Calculated properties

According to PET-OMAD-S (machine-learned potential), ordered AlAs0.5Sb0.5 (space group R3m) (+2% (11-20) biaxial strain) has a mean atomic volume of 26.7 Å³ per atom.
According to WC, TiMo4 (space group Fmmm) has a mean atomic volume of 15.5 Å³ per atom.
According to RPBE, AlNbO4 (space group P-4m2) has a mean atomic volume of 10.3 Å³ per atom.
According to PBEsol, ordered Ta0.5Nb0.5O2 (space group P21/c) (uniaxial [100] strain of +1.5%) has a mean atomic volume of 11.7 Å³ per atom.
At the rev-vdW-DF2 level, CdSnTe2 (space group P4mm) shows a mean atomic volume of 32.0 Å³ per atom.
According to SevenNet-0 (machine-learned potential), AuCu2Ti (space group F-43m) has a mean atomic volume of 14.6 Å³ per atom.
According to PBEsol, Ni2Pt (space group P2/m) (+0.5% (001) biaxial strain) has a mean atomic volume of 12.2 Å³ per atom.
At the EAM (force field) level, Al5CuMoW (space group P4/mmm) (+0.8% (001) biaxial strain) shows a mean atomic volume of 16.2 Å³ per atom.
At the rev-vdW-DF2 level, beta-H2NiO2 (at 1 GPa) shows a mean atomic volume of 7.5 Å³ per atom. In experiments on H2NiO2 (P-3m1) at ambient pressure, the volume is 7.80 Å³/atom (293 K, diffraction).
At the PBEsol level, CuGaSTe (space group Aem2) shows a mean atomic volume of 22.6 Å³ per atom.
At the PBE level, Ni3Pd2PtSi3 (space group Amm2) shows a mean atomic volume of 12.8 Å³ per atom.
According to PBE+U, Co2Ga2O8Si (space group C2/m) has a mean atomic volume of 10.1 Å³ per atom.
According to PBE, BaPbSn2O6 (space group I-42m) has a mean atomic volume of 14.4 Å³ per atom.
According to r2SCAN, ordered Ta0.5Nb0.5P (space group Pmm2) (Pmm2 ordering, 12% unlike pairs) has a mean atomic volume of 15.8 Å³ per atom.
According to PBEsol, HfWTi2O8 (space group Pmm2) (-1.5% biaxial strain in the (001) plane) has a mean atomic volume of 17.2 Å³ per atom.
According to PET-OMat-S (machine-learned potential), As3Hg4Rb (space group P4/mmm) (remark: doubtful: it relaxed to a cell whose proportions differ from the given one's by over 8%) has a mean atomic volume of 27.8 Å³ per atom.